At the rVV10 level, trigonal HfSeTe (P3m1) (+3.6% strain along the [112̄0] axis, no transverse cell relaxation) (remark: without LO-TO splitting) shows a highest zone-center phonon of 192 cm-1. At the DFT-HSE06 level, tetragonal Ga₄Pb (I4/m) (remark: doubtful) shows a density of states within about 0.2 eV of the Fermi level of 0.366 states/eV per atom. According to MACE-MPA-0+D3(BJ) (machine-learned potential), monoclinic ScSb₃Se₄Te₂ (Cm) has a volume of 28.0 Å³/atom. At the MS1 level, tetragonal Li₂CdSiTe₄ (I4̄2m) (remark: doubtful) shows a hole mass (harmonic mean over directions) of 0.445 m_e. At the DFT-HSE06 level, Cu2GaBTe2Se2 (C2) shows a computed band gap of 1.68 eV. At the DFT-r2SCAN level, trigonal CsSrBiBr₆ (P312) ((112̄0) plane strained biaxially by +1.6%, remaining dimensions unchanged) shows a computed band gap of 4.06 eV. At the DFT-r2SCAN level, cubic KLi₂Sb (Fm3̄m) shows a volume of 23.3 Å³/atom. According to DFT-PBEsol, monoclinic HfO2 (P21/c) (at 2 GPa) has a bulk modulus of 197 GPa. As measured, HfO2 (P21/c) has a bulk modulus of 195 GPa (X-ray diffraction under pressure).